Computed values

Crystal; Space group; Case; Functional; Remark; Volume [Å³ per atom]; experiment
strontium iridium arsenide (SrIrAs); #194; -; rSCAN; -; 23.3; -
Mg2C3; Pnnm; -; r2SCAN meta-GGA; -; 12.5; -
ordered ZnS0.5Te0.5; #156; +3% uniaxial strain along [11-20]; GGA-PBEsol; -; 23.7; -
yttrium scandium boride (YScB4); #47; 1 + 1 superlattice; r2SCAN meta-GGA; -; 11.1; -
Al4N2PAs; R3m; -; r2SCAN+SOC; -; 15.5; -
Zn2BeSeTe2; #44; -; r2SCAN-L; -; 24.5; -
calcium aluminum germanide (CaAl2Ge2); #164; -; r2SCAN meta-GGA; -; 21.5; volume 21.68 Å³/atom (293 K, diffraction)
Mg3BeTeS3; #8; -; r2SCAN meta-GGA; -; 22.8; -
sodium tin arsenide (NaSnAs); #186; -; r2SCAN+D3(BJ); -; 26.5; -
cesium lithium zinc fluoride (CsLiZnF6); #149; -; DFT-LDA; doubtful: it relaxed to a cell whose proportions differ from the given one's by over 8%; 14.5; -
intermetallic Zr3Rh6Fe2Co; #12; -; GGA-PBEsol; not the ground state; 14.4; -
cobalt nickel germanide (Co2NiGe2); #160; +0.8% uniaxial strain along [11-20]; HSE06 hybrid DFT; -; 11.7; -